Calculated properties

| compound | symmetry | system | measured | method | result |
|---|---|---|---|---|---|
| TaNbSe2S2I4 | - | two-dimensional structure | - | LDA+SOC | computed bandgap 1.28 eV |
| cubic NaFe4Sb12 | Im-3 | - | ordered moment = 0.25 μB (for Fe) | DFT-LDA | density of states within about 0.4 eV of the Fermi energy 0.685 states/eV per atom; spin polarisation near the Fermi level -65.58 %; largest local spin magnetic moment μ_spin 0.879 μB |
| hexagonal La5Pb3 | P63/mcm | Cd atom occupying a Pb lattice site, with 8.33% cadmium | - | GGA-PBEsol | density of states within about 0.4 eV of the Fermi energy 1.151 states/eV per atom |
| Rh3Si2 | - | thin (0001)-oriented layer, thickness ≈ 10 Å, Co substituted for the outermost Rh | - | DFT-LDA | net magnetic moment μ 0.00 μB per atom |
| monoclinic K5Cl3Br2(100) surface | C2/m | 6.6-Å-thick slab | - | r²SCAN | valence band maximum below the vacuum level 5.54 eV |
| trigonal NbW2(10-10) surface | P-3m1 | 7.8-Å-thick slab | - | GGA-PBEsol | mean nearest-neighbour (NN) spacing 2.589 Å; distance between the top and bottom atomic planes of the slab 6.107 Å; minimum interatomic distance 2.546 Å |
| Sr6Si4Sb7Se | P-1 | middle pair | - | GGA-PBEsol | pair interaction energy E_int (negative values indicate attraction) 0.017 eV |
| monoclinic HfSnS2Se2 | P2/m | two-dimensional structure, 3L | - | DFT-LDA | WF 6.13 eV |
| Pt3PdGeSi3 | Pm | - | - | DFT-LDA | density of states within about 0.4 eV of the Fermi energy 0.255 states/eV per atom |
| orthorhombic CuSn4(110) surface | Ccce | 8.3-Å-thick slab | - | DFT-LDA | computed bandgap 0.00 eV |
| cubic Ni4Al3Sn | Im-3m | neutral antisite Al on the Ni sublattice, calculated in a cell of 32 atoms | - | r²SCAN | density of states within about 0.4 eV of the Fermi energy 0.287 states/eV per atom |
| monoclinic Cd2ZnS3 | C2 | - | - | HSE06@PBE | computed bandgap 2.36 eV |
| orthorhombic boron nitride (BN) | Fmm2 | two-dimensional structure, 3L | BN (cubic, F-43m): electron affinity = -0.3 eV | DFT-LDA | CBM depth below vacuum 2.32 eV |
| tetragonal SnSi2Ge3 | I-4m2 | As atom occupying a Ge lattice site (next to 2 Si and 2 Sn), (001)-oriented, in-plane biaxial strain of +1%, 1 of 15 sites doped | - | GGA-PBEsol | a 4.085 Å; lattice constant c 17.11 Å; ⟨dNN⟩ (dopant site, 4-fold coordination) 2.560 Å; volume change per atom 0.016 % |
| rhombohedral TiNbCN(11-20) surface | R3m | 4.6-Å-thick slab | - | vdW-DF-C09 | WF 3.77 eV |
| sphalerite zinc monoselenide(110) surface | - | 4.0-Å-thick slab | bulk ZnSe (F-43m): band gap = 2.6 eV (300 K) | GGA-PBE | computed bandgap 2.66 eV |